Calculated properties

RbMgCrCl6 (space group P312) by HSE06 hybrid DFT -> D_calc 2.408 g/cm³, ⟨dNN⟩ 2.481 angstrom, lattice parameter a 6.337 angstrom, length of lattice vector c 7.425 angstrom, mean bond length between the Cl site and its 2 nearest neighbours 2.429 angstrom
LiScPdGe (space group P4_222) by mBEEF (remark: doubtful: it includes the strain energy of another functional's geometry) -> E_f -0.55 eV/atom
CaMnSb2 (space group P4/nmm) by AM05 -> maximum atom-resolved spin moment 3.924 μ_B
Rb2NbI6 (space group Fm-3m) by AM05 -> calculated energy band gap 0.00 eV
SiO2 (space group P6322), -2.4% uniaxial strain along [11-20] by r2SCAN meta-GGA -> V/N 15.3 A^3/atom [measured: unstrained SiO2 (P3221): volume = 12.55 Å³/atom (diffraction)]
Ti3NiS6 (space group R-3), +1.6% biaxial strain parallel to (0001) by r2SCAN meta-GGA -> average DOS within approximately ±0.2 eV of the Fermi level 0.350 states/eV per atom, total energy per atom referenced to zero strain 4.563 meV per atom, average of the two in-plane principal stresses (tension taken as positive) 2.868 GPa
Co3Ni8 (space group C2/m) by SevenNet-l3i5 (machine-learned potential) -> bulk modulus 228 GPa
Ta3Co4Ge2Si2 (space group Immm) by HISS -> average DOS within approximately ±0.4 eV of the Fermi level 0.264 states/eV per atom
LaLuCu2O4 (space group P-3m1) by SCAN -> V/N 16.2 A^3/atom
Rb2InGaAs2O (space group Cm), P = 3 GPa by WC -> calculated energy band gap 1.10 eV
CuSiP2 (space group I-42d), -1.2% [100] uniaxial strain by DFT (PBEsol) -> average DOS within approximately ±0.2 eV of the Fermi level 0.525 states/eV per atom, total energy per atom referenced to zero strain -0.123 meV per atom, uniaxial stress (tension positive) 0.129 GPa
Mg5CuIn (space group P4/mmm) by r2SCAN meta-GGA -> average DOS within approximately ±0.2 eV of the Fermi level 0.300 states/eV per atom
TaRuCoAl (space group Pmmm), on the lattice of TaRuCoCu by HISS (remark: doubtful: a missing or small moment may come from starting with too little spin, or none) -> average DOS within approximately ±0.2 eV of the Fermi level 0.333 states/eV per atom, maximum atom-resolved spin moment 0.315 μ_B
ordered Mg0.5Zn0.5La2Ag (space group R-3m), uniaxially strained by +1% along [0001], zero transverse strain by PET-OMat-S (machine-learned potential) -> total energy per atom referenced to zero strain 0.682 meV per atom, uniaxial stress (tension positive) 0.749 GPa
cubic BaFeO3 (space group Pm-3m), +1.2% [111] uniaxial strain by SCAN -> magnetic moment per atom 0.80 μB/atom [measured: unstrained BaFeO3 (cubic perovskite, Pm-3m): saturation moment per atom = 0.7 μB (powder, in a saturating field, magnetisation)]
BaCeMn2O6 (space group P4/mmm) by HSE06 hybrid DFT (remark: doubtful: it includes the strain energy of another functional's geometry) -> E_f -2.51 eV/atom
spinel Ni2GeO4 by LDA+SOC -> magnetic moment per atom 0.57 μB/atom
PbPd6Bi (space group Amm2) by HSE06 hybrid DFT (remark: doubtful: it includes the strain energy of another functional's geometry) -> configurational energy (P4/mmm ordering taken as zero) -1.127 meV per atom
TeS2 (space group P4_12_12) by SCAN -> energy at which optical absorption first reaches 10 per micrometre 1.537 eV, reflectance at 589 nm 41.76 %, optical constant n at 589 nm 4.156, extinction coefficient k at 589 nm 1.400, optical constant n at 193 nm 1.136, extinction coefficient k at 193 nm 1.498
LiCoCl3 (space group Cmc2_1), FM state by PBE0 -> calculated energy band gap 4.35 eV
MnAl (space group Pm-3m) by HSE06 hybrid DFT -> magnetic moment per atom 1.65 μB/atom
SiF2O3S2 (space group P3_121) by r2SCAN+D3(BJ) -> V/N 15.1 A^3/atom
RbSc5Te4Se4 (space group Cm) by r2SCAN meta-GGA -> calculated minimum direct energy gap 0.987 eV
V5RuGe2 (space group P-4m2) by r2SCAN+SOC -> V/N 13.2 A^3/atom